Calculated properties

We ran DFT-PBE on MgZn3O4 (space group Amm2) (-1% uniaxial strain along [010]) (remark: doubtful) and found that its total (electronic + ionic) dielectric constant is 9. We ran DFT-r2SCAN on HfZrPb2O6 (space group Pmm2, no. 25) and found that its atomic volume is 14 Å^3/atom. We ran DFT-PBEsol on Sn2Co3S2 (space group R-3m, no. 166) (FM) and found that its net magnetic moment μ is 0.1 μB per atom. Experiment gives Sn2Co3S2 (shandite, R-3m) a saturation moment per atom of 0.12 μB (single crystal, 5 K, VSM hysteresis loop with fit). When MnCo3 (space group Cmmm) is calculated with DFT-r2SCAN (remark: doubtful: it includes the strain energy of another functional's geometry), the enthalpy of formation is 0.0 eV per atom. We ran DFT-PBEsol on TlSe-type KInS2 (space group I4/mcm) (on the lattice of TlInS2) (remark: without LO-TO splitting) and found that its highest-frequency Γ mode without LO–TO splitting is 335 cm-1. We ran TPSS on SnHgSeTe (space group Ima2, no. 46) (P = 1.5 GPa) and found that its atomic volume is 26 Å^3/atom. When Pd2SrAs2 (space group I4/mmm, no. 139) is calculated with PET-OMat-S (machine-learned potential), the enthalpy of formation is -0.8 eV per atom. We ran GW (G0W0@LDA) on cubic perovskite strontium titanium oxide (ε_biax = +2% in the (001) plane) and found that its calculated Eg is 3.2 eV. In experiments on unstrained SrTiO3 (Pm-3m), the band gap is 3.2 eV (powder, photoelectrochemical photocurrent spectrum). When GaScY6N8 (space group C2/m, no. 12) is calculated with GLLB-SC, the calculated smallest direct gap is 2.108 eV. When aluminium antimonide (space group Cmcm, no. 63) is calculated with DFT-PBEsol, the density of states within about 0.2 eV of the Fermi energy is 0.327 states/eV per atom and the energy relative to zinc blende is 128.2 meV/atom. When AlMo2Ir (space group P4/mmm, no. 123) is calculated with DFT-PBEsol, the density of states within about 0.2 eV of the Fermi energy is 0.689 states/eV per atom, the average Fermi velocity is 2.766 10⁵ m/s, the modulus of rigidity (Hill average) is 109.7 GPa, the Hill-averaged Young's modulus is 286.3 GPa, the elastic stiffness c11 is 475.0 GPa and the elastic stiffness c12 is 108.0 GPa. When tetragonal hafnium dioxide (P = 8 GPa) is calculated with BLYP (remark: without LO-TO splitting), the highest-frequency Γ mode without LO–TO splitting is 671 cm-1. In the lab, HfO2 (P21/c) at ambient pressure shows a highest zone-centre phonon of 773 cm⁻¹ (Raman scattering). When SrZnH2F2 (space group Cmmm) is calculated with PET-MAD-S 1.6+D3(BJ) (machine-learned potential) (remark: without LO-TO splitting), the highest-frequency Γ mode without LO–TO splitting is 1336 cm-1. When BaAu4Bi2 (space group R-3m) (+1% biaxial strain in the (0001) plane) is calculated with DFT-PBE, the calculated Eg is 0.0 eV. We ran DFT-PBE on Sn2CSi5 (space group Cmm2) and found that its enthalpy of formation is 0.4 eV per atom. When TaScLi2Te4 (space group P2/m, no. 10) is calculated with PET-OMAD-S (machine-learned potential), the modulus of rigidity (Hill average) is 27.63 GPa and the Hill-averaged Young's modulus is 68.54 GPa.